At the r²SCAN level, RaGa₂As₂O₇ (space group R32) shows an electric field gradient Vzz at As of -25.7 ×10²¹ V/m², an EFG asymmetry parameter η at the As site of 0.00, an As quadrupolar coupling magnitude of 194 MHz and a highest nuclear quadrupole resonance frequency of arsenic of 96.8 MHz.
According to r²SCAN, Sc8CO4N3 (space group R-3m) has an elastic constant C11 of 392 GPa, an elastic constant C12 of 96.8 GPa, an elastic constant C13 of 99.8 GPa, an elastic constant C33 of 365 GPa, an elastic constant C44 of 140 GPa and an elastic constant C14 of -0.2 GPa.
At the r²SCAN level, HfPdAl₂ (space group P4/mmm) shows a density of states at the Fermi level of 0.27 per eV per atom.
At the r²SCAN level, NbVRhPt (space group Pmmm) shows an elastic constant C11 of 293 GPa, an elastic constant C12 of 160 GPa, an elastic constant C13 of 193 GPa, an elastic constant C22 of 423 GPa, an elastic constant C23 of 155 GPa and an elastic constant C33 of 313 GPa.
At the r²SCAN+rVV10 level, SrLa₂GeN (space group P4/mmm) shows a shortest La–N bond length of 2.50 angstrom, a shortest Sr–N bond length of 2.55 angstrom and a shortest Sr–Ge bond length of 3.54 angstrom.
At the r²SCAN level, Sr2Ir3Ge (space group R-3m) shows a N(EF) with SOC of 0.83 per eV per atom.
According to r²SCAN+rVV10, ZrBi₃ (space group Cmcm) has an electric field gradient Vzz at Zr of 3.48 ×10²¹ V/m², an EFG asymmetry parameter η at the Zr site of 0.37, a Zr quadrupolar coupling magnitude of 14.8 MHz and a highest nuclear quadrupole resonance frequency of zirconium of 4.33 MHz.
According to r²SCAN, Zn₂SiO₄ (space group I-42m) has a bulk modulus B of 113 GPa.
According to r²SCAN, CeAg2In (space group Fm-3m) has a shortest Ag–In bond length of 3.09 angstrom and a shortest Ce–Ag bond length of 3.09 angstrom.
At the r²SCAN level, Y2Ni3IrGa4 (space group P-4m2) shows an elastic constant C11 of 179 GPa, an elastic constant C12 of 92.7 GPa, an elastic constant C13 of 116 GPa, an elastic constant C33 of 168 GPa, an elastic constant C44 of 51.3 GPa and an elastic constant C66 of 49.1 GPa.
According to r²SCAN, Sr3Mn2WO9 (space group P-3m1) has a mean local plus induced spin moment per Mn atom of 3.99 Bohr magnetons.
According to HSE06, BaSc₂Te₄ (space group Pnma) has a calculated direct gap Eg^dir of 1.04 eV, a calculated SOC-corrected band gap of 0.78 eV and a calculated Eg^dir (with SOC) of 0.78 eV.
According to r²SCAN, HfAl₂Si (space group Cmcm) has a mean atomic volume of 16.3 A^3/atom.
At the r²SCAN+rVV10 level, Cs2KSbCl6 (space group P21/c) shows a mean atomic volume of 33.9 A^3/atom.
At the r²SCAN level, Co6AuP4 (space group P-6m2) shows a shortest Co–P bond length of 2.18 angstrom and a shortest Au–P bond length of 2.70 angstrom.
At the r²SCAN level, Mg2Rh5Si3 (space group Cmc21) shows a density of states at the Fermi level of 0.41 per eV per atom.
According to r²SCAN+rVV10 shifted to the HSE06 gap, K2TiSb2Se6 (space group C2/m) has a RI (long-wavelength limit) of 3.71, a high-frequency dielectric constant of 13.8, a refractive index n (λ = 589 nm) of 1.96, a long-wavelength Δn of 1.557, a 589 nm birefringence of 1.319 and a threshold energy for direct absorption of 1 per micrometer of 1.04 eV.
At the r²SCAN+U level, SrCuCr₂O₈ (space group P-1) shows an electric field gradient Vzz at Sr of -2.55 ×10²¹ V/m², an EFG asymmetry parameter η at the Sr site of 0.41, a Sr quadrupolar coupling magnitude of 18.8 MHz, a highest nuclear quadrupole resonance frequency of strontium of 3.09 MHz, an electric field gradient Vzz at Cu of -20.0 ×10²¹ V/m² and an EFG asymmetry parameter η at the Cu site of 0.06.
At the r²SCAN level, LaNiPO (space group P4/nmm) shows a mean atomic volume of 16.6 A^3/atom. Experimentally, LaNiPO (P4/nmm) has a volume of 16.58 Å³/atom (296 K, diffraction).
According to r²SCAN+rVV10 shifted to the HSE06 gap, Rb₅O₂F (space group Cmcm) has a refractive index along the a axis at 589 nm of 1.69, a refractive index along the b axis at 589 nm of 1.91 and a refractive index n in the crystallographic c direction at λ = 589 nm of 1.94.
At the r²SCAN+rVV10 level, Rb₅AuCl₄ (space group I4/mmm) shows a bulk modulus B of 17 GPa.
At the r²SCAN level, Sn₆SiO₈ (space group F-43m) shows a B/G of 1.94, a longitudinal sound velocity of 3.71 km s⁻¹, a transverse sound velocity of 2.05 km s⁻¹, a mean acoustic wave velocity of 2.29 km s⁻¹, a Debye temperature θD of 257 K and a κ_min of 0.62 W m-1 K-1.
At the r²SCAN level, Mg₂PdPt (space group Fm-3m) shows a plasma frequency ωp of 7.05 eV, a Fermi velocity vF (rms) of 9.48 ×10⁵ m/s and a resistivity–mean free path product (ρλ) of 9.81 ×10⁻¹⁶ Ω m².
At the r²SCAN level, HfPtCuZn (space group F-43m) shows a density of states at the Fermi level of 0.50 per eV per atom.